First-principles data

Cr3Si-type PtNb3 was studied in GGA-PBEsol, where its volume equals 16.8 Å³/atom. In the lab, PtNb3 (Pm-3n) shows a volume of 16.96 Å³/atom (diffraction).
B6N5P (R3) was studied in GFN1-xTB (tight binding), where its volume equals 6.9 Å³/atom.
Within PET-OMat-S (machine-learned potential), Ge7Si5 (Cm) ((001) biaxial strain, ε∥ = -3.6%, ε⊥ = 0) is found to have an energy relative to the unstrained cell of 33.15 meV/atom and a mean in-plane stress, positive in tension of -7.172 GPa.
Pb2ZrCaSi2 (Imm2) was studied in PET-OMat-S (machine-learned potential), where its formation energy equals -0.05 eV/atom.